- 3C-carborundum: MS2 mean atomic volume 10.3 Å^3/atom [measured: volume = 10.35 Å³/atom (diffraction)]
- δ′-niobium(III) nitride: PBE mean atomic volume 10.8 Å^3/atom [measured: volume = 10.55 Å³/atom (diffraction)]
- purple plague (AuAl2) (Fm-3m): PBEsol mean atomic volume 18.0 Å^3/atom [measured: volume = 18.00 Å³/atom (diffraction)]
- ordered Ge0.25Si0.75 (P-4m2, #115), -2.4% (001) biaxial strain: PBEsol mean atomic volume 20.0 Å^3/atom